Au6InSn [P-6m2]; PBEsol (remark: doubtful: two programs disagree under PBEsol); reflectance at 589 nm: 66.78 %; refractive index at 589 nm: 1.745; extinction coefficient at 589 nm: 3.671; refractive index at 193 nm: 1.506
monoclinic In₅Br₄I [C2/m, No. 12]; WC; volume: 35 Å³ per atom
orthorhombic SnS [Pnma, No. 62], -0.8% biaxial strain parallel to (001); PBEsol (remark: doubtful: it relaxed to a cell whose proportions differ from the given one's by over 8%); hole mass (harmonic mean over directions): 0.233 m_e; energy relative to the unstrained cell: 0.561 meV/atom; mean in-plane stress, positive in tension: -0.446 GPa [expt.: unstrained SnS (orthorhombic, Pnma): hole mass 0.95 m_e (density-of-states)]
orthorhombic Mg₂AsSb₃ [Cmc2₁, No. 36]; SevenNet-l3i5 (machine-learned potential) (remark: without LO-TO splitting); top optical phonon: 232 cm⁻¹
monoclinic C₄H₉N₅ [C2/c, No. 15], -1.5% biaxial strain parallel to (001); r2SCAN+D3(BJ); volume: 8 Å³ per atom [expt.: unstrained C4H9N5 (C2/c): volume 8.69 Å³/atom (150 K, diffraction)]
CS14 [R-3m], at 6 GPa; HSE06+D3(BJ) (remark: doubtful); mean electron mass: 0.58 electron masses
orthorhombic Zn₃HgBeSe₅ [C222, No. 21], C2 ordering, 40% unlike pairs; HSE06 (remark: doubtful: a label or description may not fit the structure that was computed); energy relative to the Imm2 order with 40% unlike pairs: 0.748 meV/atom
HgGaSbTe [R3m]; HSE06; calculated smallest direct gap: 0.195 eV